DFT results

crystal	space group	system	expt.	functional	computed band gap [eV]
Mg4Pt2Ga3	C2/m	(100) surface, 13.6 Å film	-	EV93	0.0
As1 Ca4 Cd2 P1 Sb2	Cm	-	-	LDA	0.8
B2 Mg1 S4	I4/m	(100) surface, slab thickness = 13.5 Å	-	HSE	3.3
Hf2S3Se	P21/m	sheet, 2 layers	-	r²SCAN+rVV10	1.2
Au2Ga5	C2/c	(001) surface, 12.3 Å film	-	r²SCAN	0.0
La3FeAl3Si2	P-62m	(10-10) surface, 6.1 Å film	-	r²SCAN+rVV10	0.0
Na2 Pt1 Se2	Cmc21	(100) surface, slab thickness = 3.7 Å	-	HISS	2.1
ilmenite-type CaSnO3	-	(11-20) surface, slab thickness = 5.5 Å	bulk CaSnO3 (R-3): band gap = 4.4 eV (powder, optical absorption)	HSE	3.9
MgSc4PtCu2	R-3m	(10-10) surface, 5.4 Å film	-	HISS	0.0
WTiO4	I41md	-	-	LDA	0.0
Hf1 S2 Te2 Zr1	P2/m	nanosheet, 3-layer-thick film	-	r²SCAN+D3(BJ)-ATM	0.0
C1 Mo2 N1 Ti2	Imm2	-	-	LDA	0.0
ordered HgSe0.5Te0.5	Pmn21	(010) surface, slab thickness = 9.0 Å	-	HSE12s	1.2
Al2 Sc1 Si1	I-4m2	(100) surface, slab thickness = 3.9 Å	-	HSE	0.0
Al1 Co1 Cu1 Ir1	-	slab model of the (110) surface, t ≈ 8 Å, outermost Al atoms replaced with Ga	-	HSE	0.0
Co3 Ni2 Rh1	P3m1	(11-20) surface, slab thickness = 6.3 Å	-	HSE	0.0